Compound & Space group & System & Functional & Result & experiment \\
\hline
Ca$_{3}$Sc$_{3}$Sn$_{2}$TaO$_{14}$ & P321 & under 12 GPa & HSE06 & computed band gap 4.89 eV & - \\
Ta$_{4}$SnC$_{2}$S & P$\bar{6}$m2 & - & mBEEF & volume 14.3 Å³/atom & - \\
Hf2SnS4Se2 & P3m1 & at 1 GPa & OFR2 & computed band gap 0.70 eV & - \\
lead metavanadate (PbV$_{2}$O$_{6}$) & P$\bar{3}$1m & - & MACE-MPA-0 (machine-learned potential) & bulk modulus 95 GPa & PbV2O6 (Pnma): bulk modulus = 86.1 GPa (synchrotron powder X-ray diffraction under pressure in neon) \\